Calculated properties

According to PBEsol, NbSi (No. 198) has a λ$_e$-ph of 0.744 and an electron mean free path at room temperature of 4.445 nm. At the r2SCAN level, WVGeSi$_3$ (No. 38) shows a λ$_e$-ph of 0.201 and an electron mean free path at room temperature of 11.27 nm. According to r2SCAN, NbTa (No. 65) has a λ$_e$-ph of 1.256 and an electron mean free path at room temperature of 2.667 nm. In experiments on NbTa (alloy, Im-3m), the electron–phonon coupling constant is 0.78 (by McMillan's formula, from measured Tc and Debye temperature). According to r2SCAN, CaLaSi2 (Cmcm) has a λ$_e$-ph of 0.380 and an electron mean free path at room temperature of 5.396 nm. According to r2SCAN, Ti$_2$WSi$_6$ (No. 21) has a λ$_e$-ph of 0.229 and an electron mean free path at room temperature of 15.57 nm. At the PBEsol level, Hf$_2$O (No. 58) shows a λ$_e$-ph of 0.237 and an electron mean free path at room temperature of 9.014 nm. At the r2SCAN level, Nb$_4$CN (No. 12) shows a λ$_e$-ph of 0.485 and an electron mean free path at room temperature of 5.949 nm. According to PBEsol, HfTiAl4 (F-43m) (remark: doubtful) has a λ$_e$-ph of 0.073 and an electron mean free path at room temperature of 23.51 nm. At the r2SCAN level, rutile iridium(IV) oxide (ε = +2% along [100], all other strain components zero) shows a λ$_e$-ph of 0.171 and an electron mean free path at room temperature of 14.40 nm. According to PBEsol, TiRh (Cmmm) has a λ$_e$-ph of 0.796 and an electron mean free path at room temperature of 3.219 nm. According to r2SCAN, TiNbGe (No. 46) has a λ$_e$-ph of 0.361 and an electron mean free path at room temperature of 4.541 nm. At the r2SCAN level, W$_3$Nb (No. 223) shows a λ$_e$-ph of 0.714 and an electron mean free path at room temperature of 3.530 nm. According to r2SCAN, Ti2NbAu (Fm-3m) (remark: doubtful: two programs disagree under PBEsol) has a λ$_e$-ph of 0.172. According to r2SCAN, LuNi (No. 221) has a λ$_e$-ph of 0.253 and an electron mean free path at room temperature of 10.55 nm. According to r2SCAN, HfTiSi (No. 46) has a λ$_e$-ph of 0.248 and an electron mean free path at room temperature of 9.221 nm. At the r2SCAN level, Au$_2$Pd$_2$In (No. 12) (fixed Au$_2$Cu$_2$In cell) shows a λ$_e$-ph of 0.183 and an electron mean free path at room temperature of 25.85 nm. According to PBEsol, GaP$_2$ (No. 205) has a λ$_e$-ph of 0.463 and an electron mean free path at room temperature of 7.012 nm. According to PBEsol, MgSr2Zn (Fm-3m) (on the lattice of MgLa2Zn) has a λ$_e$-ph of 0.324 and an electron mean free path at room temperature of 6.970 nm. According to PBEsol, SrZn2Ge2 (C2/m) (remark: doubtful) has a λ$_e$-ph of 0.209 and an electron mean free path at room temperature of 13.51 nm. At the PBEsol level, MnP-type nickel monosilicide (No. 62) (-1% axial strain in the [001] direction) shows a λ$_e$-ph of 0.203 and an electron mean free path at room temperature of 15.94 nm. According to r2SCAN, MgIn$_3$ (No. 221) has a λ$_e$-ph of 0.573 and an electron mean free path at room temperature of 12.29 nm. At the r2SCAN level, Pt$_2$CdZn (No. 47) shows a λ$_e$-ph of 0.154 and an electron mean free path at room temperature of 35.10 nm. At the r2SCAN level, MoPd (No. 51) shows a λ$_e$-ph of 0.506 and an electron mean free path at room temperature of 4.727 nm. According to PBEsol, MoAlB MAB phase (No. 63) has a λ$_e$-ph of 0.200 and an electron mean free path at room temperature of 12.12 nm.